DFT results

NaH3Se2O6 [P21/c] was studied in r2SCAN+D3, where its formation energy equals -1.10 eV/atom. In the lab, it shows a formation enthalpy of -1316.6 kJ/mol, or -1.1372 eV/atom (single crystal, 298.15 K, solution/reaction calorimetry).

ZnWO4 [P2/c] was studied in r²SCAN, where its formation energy equals -2.14 eV/atom. Experimentally, it has a formation enthalpy of -1235 kJ/mol (298 K).

Within r2SCANh, Y5Sn3 [P63/mcm] is found to have a formation energy of -0.89 eV/atom. Experiment gives Y5Sn3 (P63/mcm) a formation enthalpy of -582.4 kJ/mol (calorimetry).

Within BLYP, cesium cerium cadmium selenide (CsCeCdSe3) [Cmcm] is found to have a formation energy of -1.45 eV/atom.

CaSnSiO5 [C2/c] was studied in rVV10, where its formation energy equals -2.65 eV/atom.

A15 Nb3Ge [Pm-3n] was studied in LDA, where its formation energy equals -0.33 eV/atom.

tetragonal Zn3P2 was studied in revTPSS, where its formation energy equals -0.09 eV/atom. As measured, it has a formation enthalpy of -160 kJ/mol (298 K, thermochemical tables).

rock-salt NiO was studied in vdW-DF3-opt2, where its formation energy equals -0.77 eV/atom. Experimentally, it has a formation enthalpy of -244 kJ/mol (298 K).

rock-salt CrN [Fm-3m] was studied in AM05, where its formation energy equals -0.44 eV/atom. Experiment gives CrN (Fm-3m) a formation enthalpy of -123 kJ/mol (298 K).

Within r²SCAN, beta-brass (CuZn) [Pm-3m] is found to have a formation energy of -0.11 eV/atom. Experiment gives it a formation enthalpy of -23.9 kJ/mol.

Within RPBE, L12 Cu3Au [Pm-3m] is found to have a formation energy of -0.04 eV/atom. Measurements on it find a formation enthalpy of -29 kJ/mol (320 K).

Within PBE0, potassium copper indium selenide (K2CuIn3Se6) [C2/c] is found to have a formation energy of -0.92 eV/atom.